formula & space group & case & functional & remark & computed bandgap [eV] & experiment \\
\hline
MgZn5O6 & P31m & (10-10) surface, 14.8 Å film & DFT (PBE) & - & 1.37 & - \\
SnGe2 & P-3m1 & (10-11) surface, 3.5 Å film, hydrogen-capped & r2SCAN meta-GGA & doubtful: the gap is so narrow that the bands may be crossed or inverted & 0.14 & - \\
MgScGaO4 & R3m & - & rSCAN & - & 3.86 & - \\
MgO (magnesium monoxide) & Fm-3m & (110) facet, 22.5 Å thin film & HSE03 & - & 3.24 & bulk MgO (rock-salt, Fm-3m): band gap 7.8 eV (approximate) \\
IrPtGeSi & Pmn21 & (100) facet, 10.8 Å thin film & r2SCAN meta-GGA & - & 0.00 & - \\
In3GaPAs2Sb & Pm & - & DFT (PBE) & - & 0.00 & - \\
ScGaAlN3 & Imm2 & - & HSEsol & - & 2.88 & - \\
In (indium metal) & - & (001) slab, thickness t ≈ 7 Å & optB86b-vdW & - & 0.00 & - \\
PbSe (lead monoselenide) & - & nanosheet & r2SCAN meta-GGA & - & 1.66 & - \\
Pb2ZrTiO6 (lead zirconate titanate 50/50) & Amm2 & (010) facet, 16.0 Å thin film & HSEsol & - & 3.42 & - \\
Ag5Cl3Br2 & Immm & - & HSE06@PBE & - & 2.13 & - \\
Fe3Ni2 & - & (0001) slab, film thickness ~8 Å, {111}-oriented with respect to the parent cubic axes, W in place of the outermost Fe & DFT (PBE) & - & 0.00 & - \\
wurtzite aluminium nitride & - & (11-20) facet, 9.4 Å thin film & DFT (PBEsol) & - & 2.97 & bulk AlN (hexagonal, P63mc): band gap 6.0 eV \\
ZrO2 (zirconium(IV) oxide) & P42/nmc & - & PBE0@PBE & - & 6.81 & band gap 5.8 eV (tetragonal) \\
SrLaGaO4 & I4mm & (100) surface, 9.6 Å film & HSE06@PBE & - & 4.10 & - \\
InGaO3 & R-3 & - & GW (G0W0@PBE) & - & 3.07 & InGaO3 (β-Ga2O3 type, C2/m): band gap 3.3 eV (approximate) \\
NaAg4Cl5 & P-1 & - & GFN1-xTB (tight binding) & - & 2.38 & - \\
W3Ge2Si4 & Fmm2 & (100) facet, 4.6 Å thin film & optB86b-vdW & - & 0.00 & - \\
Ge3N4 (trigermanium tetranitride) & - & (0001) slab, thickness t ≈ 8 Å & DFT-LDA & - & 0.67 & - \\
MgZn2S3 & Cm & (010) facet, 5.7 Å thin film & SCAN & - & 3.12 & - \\
MgAg & Pm-3m & (110) surface, 6.9 Å film & DFT-LDA & - & 0.00 & bulk MgAg (Pm-3m): band gap 0 eV (metallic, no gap) \\
ferroelectric lithium metaniobate & R3c & (11-20) facet, 10.3 Å thin film & HSE06@PBE & - & 5.06 & bulk LiNbO3 (trigonal, R3c): band gap 4.0 eV \\
CdZnSSe & R3m & (11-20) facet, 10.0 Å thin film & r2SCAN meta-GGA & - & 1.98 & Cd0.5Zn0.5S0.5Se0.5 (wurtzite, P63mc): band gap 2.43 eV (film, 300 K, optical transmission) \\
SnPtS2Se2 & P2/m & nanosheet, 1L & r²SCAN+D3(BJ) & - & 1.46 & - \\